First-principles data

With r2SCAN, we obtain for AgAl<sub>3</sub>Zn<sub>3</sub> [P6<sub>3</sub>/m, No. 176] a volume of 15.6 Å³/atom.
With r2SCAN+rVV10, we obtain for AuCl<sub>6</sub>Sb [P-1, No. 2] a volume of 26.8 Å³/atom.
Calculations on IrNi<sub>5</sub>Rh<sub>2</sub> [I4/mmm, No. 139] with r2SCAN yield a volume of 12.1 Å³/atom.
With r2SCAN, we obtain for Y3Ni2Al7 [R-3m] a volume of 17.9 Å³/atom.
Calculations on F<sub>8</sub>MoNa<sub>2</sub> [P1, No. 1] with r2SCAN yield a volume of 12.7 Å³/atom.
Calculations on SrCuBi2 [I4/mmm] with r2SCAN+rVV10 yield a volume of 27.6 Å³/atom.
With r2SCAN, we obtain for Zr4TaGa3 [I4/mcm] a volume of 19.3 Å³/atom.
Calculations on GaO<sub>3</sub>Sc [R-3, No. 148] with r2SCAN yield a volume of 10.6 Å³/atom.
With r2SCAN, we obtain for IrLa<sub>5</sub>Ru<sub>2</sub> [I4/mcm, No. 140] a volume of 26.0 Å³/atom.
With r2SCAN, we obtain for Hf<sub>2</sub>Pt<sub>9</sub>Sc [P4/mmm, No. 123] a volume of 16.0 Å³/atom.
With r2SCAN+rVV10, we obtain for C<sub>18</sub>H<sub>8</sub>F<sub>6</sub>N<sub>2</sub> [P2<sub>1</sub>/c, No. 14] a volume of 10.4 Å³/atom.
With r2SCAN, we obtain for ordered Cd<sub>0.5</sub>Zn<sub>0.5</sub>O [Cmc2<sub>1</sub>, No. 36] a volume of 12.9 Å³/atom.
With r2SCAN, we obtain for AgBa<sub>3</sub>Zn<sub>2</sub> [P4/mmm, No. 123] a volume of 34.1 Å³/atom.
With r2SCAN, we obtain for KV5S8 [Cm] a volume of 18.3 Å³/atom.
In the lab, Cl6K2Sn (P4/mnc) shows a volume of 27.61 Å³/atom (diffraction). With r2SCAN+rVV10, we obtain for monoclinic Cl<sub>6</sub>K<sub>2</sub>Sn a volume of 27.0 Å³/atom.
With r2SCAN, we obtain for MgCu5Zn7 [Imm2] a volume of 13.6 Å³/atom.
Calculations on Br<sub>6</sub>NaRb<sub>2</sub>Rh [P-3m1, No. 164] with r2SCAN+rVV10 yield a volume of 31.3 Å³/atom.
With r2SCAN, we obtain for Zr2MoB6 [P6/mmm] a volume of 9.7 Å³/atom.
Calculations on O<sub>6</sub>Ra<sub>2</sub>ReSr [R-3, No. 148] with r2SCAN yield a volume of 16.2 Å³/atom.
With r2SCAN, we obtain for GaPtZr<sub>6</sub> [Pm-3, No. 200] a volume of 20.4 Å³/atom.
With r2SCAN+rVV10, we obtain for AuCeKTe<sub>3</sub> [P2<sub>1</sub>/m, No. 11] a volume of 33.7 Å³/atom.
Calculations on Ta3C2 [P-3m1] with r2SCAN yield a volume of 12.8 Å³/atom.
With r2SCAN, we obtain for Sr10Mg5WMo4O30 [P-1] a volume of 12.3 Å³/atom.
Calculations on CsAlF4·2H2O [C2/c] with r2SCAN yield a volume of 11.7 Å³/atom.